Computed values

1. Li6MnO5 (I4mm): r2SCAN largest local spin magnetic moment μ_spin 2.800 Bohr magnetons
2. Ga₃NSb₂ (P3m1): PET-OMAD-S (machine-learned potential) volume per atom 22.4 Å³/atom
3. Cd2SeTe (P3m1), -1.5% biaxial strain in the (11-20) plane: Stillinger-Weber (force field) strain energy Es 3.887 meV atom⁻¹, mean in-plane stress σ∥ (positive = tensile) -1.363 GPa
4. fcc Er, +1.6% axial strain in the [001] direction: PBEsol mass per unit volume 9.129 g/cm3, average nearest-neighbor distance 3.479 angstrom, d_min(Er–first shell) 3.479 angstrom, longest center-to-vertex distance in the Er coordination polyhedron 3.517 angstrom, mean transverse normal strain -0.606 % [observed: unstrained Er (hcp, P63/mmc): density = 9.05 g/cm³]
5. Ta₉Re₄Co (P6₃/mmc): PBE net spin moment 0.00 μB per atom
6. 21R-SiC (R3m), +1.5% axial strain in the [0001] direction: PBE mean transverse normal strain -0.120 %
7. Mg₂YNbO₆ (Cc): TPSS (remark: doubtful: it includes the strain energy of another functional's geometry) E_f -2.91 eV per atom
8. anatase (TiO₂), +1.2% axial strain in the [001] direction: Buckingham (force field) softest optical mode frequency at q = 0 (negative if unstable) 223.3 cm^-1
9. cristobalite-type BAsO₄ (I-4), (110) in-plane biaxial strain of +2%: PBEsol volume per atom 11.9 Å³/atom [observed: unstrained BAsO4 (I-4): volume = 11.26 Å³/atom (diffraction)]
10. WTi₃O₈ (P2/m), shear strain of +1.5% between the [010] and [001] directions: vdW-DF-cx strain energy Es 0.820 meV atom⁻¹, τ 1.644 GPa
11. LiTaO₃ (Pnma): r2SCAN computed lowest direct bandgap 3.091 eV [observed: LiTaO3 (R3c): smallest direct gap = 4.9 eV (298 K)]
12. In₃GaSe₃S (P3m1), at a pressure of 4 GPa: r²SCAN+D3(BJ) volumetric change -9.475 %
13. Ge₂Al₂Te₅ (P-3m1), at a pressure of 1 GPa: rev-vdW-DF2 (remark: doubtful) N(E) within ~0.2 eV of EF 0.134 states/eV per atom
14. Mg₂ZnO₃ (P-3m1), (0001) in-plane biaxial strain of -1%: LDA strain energy Es 2.416 meV atom⁻¹, mean in-plane stress σ∥ (positive = tensile) -4.171 GPa
15. PtPdFe₂ (C2/m): PBEsol N(E) within ~0.2 eV of EF 0.809 states/eV per atom, Fermi velocity averaged over the Fermi surface 3.575 10⁵ m/s, spin polarization around the Fermi energy -59.61 %, largest local spin magnetic moment μ_spin 2.905 Bohr magnetons
16. ordered Ta₀.₂₅Nb₀.₇₅O₂ (C2/m): r2SCAN (remark: doubtful: it includes the strain energy of another functional's geometry) E_f -2.82 eV per atom
17. ordered Sn₀.₂₅Ge₀.₁₂₅Si₀.₆₂₅ (Cm), -2% axial strain in the [100] direction: LAK computed bandgap energy 0.23 eV
18. RbSnBr3 (Pm-3m): PBE average electron effective mass 0.13 mₑ
19. BAs, free-standing 2D crystal: r2SCAN ionization potential (IP) 5.10 eV
20. LaAlP₂ (P3m1): PBEsol (remark: doubtful) static dielectric constant κ 15.8
21. ZrSiO₄ (F-43m): PBEsol softest optical mode frequency at q = 0 (negative if unstable) 49.18 cm^-1
22. CdZnTeSe (R3m), shear strain of +2.4% between the [1-100] and [0001] directions: PBE+D3(BJ) (remark: doubtful: it includes the strain energy of another functional's geometry) strain energy Es 0.748 meV atom⁻¹
23. CoAuSn₈ (C222), same cell size and shape as PdAuSn₈: PBEsol average nearest-neighbor distance 2.710 angstrom, average Co-site bond length (8 nearest neighbors) 2.692 angstrom
24. LiAlTaP3 (Ama2): PBEsol length of lattice vector a 5.019 angstrom, lattice constant b 7.125 angstrom, unit cell dimension c 12.96 angstrom, mass per unit volume 4.411 g/cm3, average nearest-neighbor distance 2.386 angstrom